DFT results

- tetragonal HfTa₄Si₃ (I4/mcm, No. 140): OFR2 (remark: doubtful: it includes the strain energy of another functional's geometry) formation energy per atom -0.5 eV/atom
- tetragonal VGa₃ (I4/mmm, No. 139), (100)-oriented surface, 3.7 Å thick film: WC density of states within about 0.2 eV of the Fermi energy 0.939 states/eV per atom, largest single-site spin moment (m_max) 1.971 μB
- trigonal TaV₃Ga₂C₂ (P3m1, No. 156): vdW-DF2 density of states within about 0.2 eV of the Fermi energy 0.589 states/eV per atom
- K2NiF6 (Fm-3m): DFT (PBEsol) volume per atom 15 Å3/atom
- trigonal PdNi₂InSb (P3m1, No. 156), (11-20)-oriented surface, 8.4 Å thick film: r2SCAN+rVV10 workfunction 4.7 eV
- Ti₂GaN, (11-20)-cut slab, ~9 Å thick, indexed on the ordered crystal's axes, outermost Ti replaced by Fe: HSEsol largest single-site spin moment (m_max) 2.742 μB
- AgMnInTe3 (P1), neutral Ag vacancy, 36-atom cell, from the pure elements: r2SCAN+rVV10 (remark: doubtful: it includes the strain energy of another functional's geometry) E_f 0.8 eV
- CaCoOS (Cmc21): Hartree-Fock largest single-site spin moment (m_max) 2.713 μB [measured: CaCoOS (P63mc): ordered moment = 2.72 μB (for Co, 8 K, neutron powder diffraction)]